Calculated properties

| Crystal | Space group | System | Theory | Remark | Result | observed |
|---|---|---|---|---|---|---|
| CaCu₂O₃ | Pmmn, #59 | La atom occupying a Ca lattice site, substituted fraction x = 1/8 | r2SCAN+rVV10+SOC | - | density of states within about 0.4 eV of the Fermi level 0.308 states/eV per atom | - |
| GeSi₂C₂Sn | P6₃mc, #186 | neutral Sn on the Ge site, 36-atom host supercell | DFT (LDA) | - | density of states within about 0.4 eV of the Fermi level 0.164 states/eV per atom | - |
| Ti8Ru5Ir | P1 | - | DFT (r2SCAN) | doubtful: the average over energy may be far from the value at the Fermi level itself, and can even change the other way | density of states within about 0.4 eV of the Fermi level 0.631 states/eV per atom | - |
| CsCl-type iron monoaluminide | - | - | DFT (LDA) | - | density of states within about 0.4 eV of the Fermi level 1.238 states/eV per atom; spin polarisation near the Fermi level -48.33 %; largest spin moment on one atom 0.660 μB | ordered moment 0 μB (for Fe) |
| Al₂C | P6₃/mmc, #194 | Zn atom occupying an Al lattice site, substituted fraction x = 1/36 | optB88-vdW | - | density of states within about 0.4 eV of the Fermi level 0.079 states/eV per atom | - |
| Mg2CdY3PtCu2 | Amm2 | - | DFT (r2SCAN) | - | density of states within about 0.4 eV of the Fermi level 0.796 states/eV per atom; energy of mixing from Mg3Y3PtCu2 and Cd3Y3PtCu2 in the P-62m structure -8.806 meV/atom | - |
| Ti4Cu2O | Fd-3m | In substituting for Cu, 1 in 8 | DFT (PBEsol) | - | density of states within about 0.4 eV of the Fermi level 0.879 states/eV per atom; net spin moment of the cell 0.000 μB; largest spin moment on one atom 0.000 μB | - |
| Zr₅N₅O₂ | C2/m, #12 | neutral Zr vacancy (next to 5 N and 2 O), 36-atom host supercell | DFT (r2SCAN) | - | density of states within about 0.4 eV of the Fermi level 0.150 states/eV per atom | - |
| Co₄PdSe₈ | I4̄m2, #119 | neutral Se vacancy (4-fold site), 26-atom host supercell | r2SCAN+rVV10 | - | density of states within about 0.4 eV of the Fermi level 0.555 states/eV per atom | - |
| Sr2Rh2GeSi | P4mm | - | vdW-DF3-opt2 | - | density of states within about 0.4 eV of the Fermi level 0.535 states/eV per atom | - |
| Mg₄Pd₂GaAl | P6̄m2, #187 | Pt atom occupying a Pd lattice site (next to 3 Al and 8 Mg), substituted fraction x = 1/8 | r2SCAN+SOC | doubtful | density of states within about 0.4 eV of the Fermi level 0.259 states/eV per atom | - |
| Mg₃Y₃AuAgCu | P3, #143 | neutral B in an interstitial position, 27-atom host supercell | DFT (PBEsol) | - | density of states within about 0.4 eV of the Fermi level 0.744 states/eV per atom | - |
| Ba₃Cu₂Si₄ | C2/m, #12 | - | DFT (PBEsol) | - | density of states within about 0.4 eV of the Fermi level 0.577 states/eV per atom | - |
| W2Mo3AlN6 | P3m1 | neutral W vacancy (site 1 of 2), 48-atom cell | r2SCAN-L | - | density of states within about 0.4 eV of the Fermi level 0.484 states/eV per atom | - |
| Ba₂Pt₃CuGe₄ | P4̄m2, #115 | neutral Pt on the Ge site (site 2 of 3), 30-atom host supercell | DFT (LDA) | - | density of states within about 0.4 eV of the Fermi level 0.537 states/eV per atom | - |
| VNi2Si3 | P-4m2 | - | optPBE-vdW | - | density of states within about 0.4 eV of the Fermi level 0.654 states/eV per atom | - |